Simulation summary

[r2SCAN] HfTiC [C2/m, monoclinic]: energy of formation = -0.69 eV per atom
[r2SCAN] Fe4Co3 [R-3m]: shear modulus = 107 GPa, Young's modulus = 273 GPa
[r²SCAN+rVV10] K2Gd2Sb2Se9 [C2/m, monoclinic]: energy of formation = -1.20 eV per atom
[HSE06] Bi12NiIn3O28 [P1, triclinic]: computed band gap = 1.75 eV
[DD-r²SCANH] KSmSe2 [R-3m, rhombohedral] (remark: 4f levels left out): computed band gap = 3.26 eV
[r²SCAN+rVV10] Cr2F5 [C2/c]: volume = 12.4 Å³ per atom [measured: volume = 12.87 Å³/atom (diffraction)]
[HSE06] antifluorite Mg2Ge [Fm-3m, cubic]: computed band gap = 0.52 eV [measured: band gap = 0.57 eV]
[r2SCAN] chalcopyrite BeSiN2: computed band gap = 4.20 eV
[HSE06] MgCdSeS [P3m1, trigonal]: computed least direct gap = 2.39 eV, computed band gap with spin-orbit coupling = 2.26 eV, density = 3.98 g/cm³, energy above competing phases = 49 meV/atom
[r²SCAN0] Cs24Pr7ScO24 [Cm]: volume = 27.9 Å³ per atom
[r2SCAN] Pr7Pt3 [P63mc, hexagonal], neutral missing Pt atom (VPt) (remark: 4f moments left out): change of the net moment by a vacancy = 0.98 μB
[r²SCANh] Ba8Pt7HfTe8O48 [P312, trigonal]: computed band gap = 3.61 eV
[r2SCAN] rock-salt MnTe [Fm-3m], (311) surface (remark: perhaps lowered by a distortion): surface energy = 0.38 J/m²
[r²SCAN+rVV10] In2BiSe [P4/mmm, tetragonal], (111) face: surface energy = 0.46 J/m²
[r2SCAN] Sc3AuN [Imma]: energy of formation = -1.33 eV per atom
[r2SCAN] Gd3Ni2Ga9 [Immm, orthorhombic] (remark: the magnetic order is undecided): largest atomic moment = 7.16 μB, magnetisation = 0.00 T, size of the spin polarisation at Fermi level = 0.00 %, lead of parallel spins over the best other order = -2 meV per magnetic atom